Computed values

We ran PBEsol on TiSc (No. 51) and found that its average volume per atom is 20 Å3/atom. We ran HISS on Pb$_{3}$NbTi$_{2}$Mg$_{6}$ (No. 12) and found that its average volume per atom is 20 Å3/atom. We ran B1WC on ordered Mg$_{0.75}$Hg$_{0.25}$Te (No. 215) (4 GPa) and found that its average volume per atom is 31 Å3/atom. We ran LDA on face-centered cubic Pd ((111) in-plane biaxial strain of -0.75%) and found that its average volume per atom is 14 Å3/atom. As measured, unstrained Pd (Fm-3m) has a volume of 14.71 Å³/atom (diffraction). When AlBAs$_{2}$ (No. 115) ((100) in-plane biaxial strain of -1%) is calculated with PBEsol, the average volume per atom is 18 Å3/atom. We ran MACE-MPA-0 (machine-learned potential) on NiRhRuTa (No. 47) and found that its average volume per atom is 14 Å3/atom. We ran LDA on Sn$_{3}$S$_{2}$Se$_{4}$ (No. 156) and found that its average volume per atom is 24 Å3/atom. We ran PBEsol on WLaN$_{3}$ (No. 11) and found that its average volume per atom is 16 Å3/atom. When HfSnS$_{2}$Se$_{2}$ (No. 5) is calculated with PBEsol, the average volume per atom is 27 Å3/atom. We ran r2SCAN on Pd$_{4}$Ti (No. 87) and found that its average volume per atom is 15 Å3/atom. When Pt (Fm-3m) (+3% uniaxial strain along [001]) is calculated with MEAM (force field), the average volume per atom is 15 Å3/atom. Experiment gives unstrained Pt (Fm-3m) a volume of 15.08 Å³/atom (diffraction). We ran r2SCAN on K$_{3}$Sb (No. 194) and found that its average volume per atom is 43 Å3/atom. As measured, it has a volume of 42.02 Å³/atom (diffraction).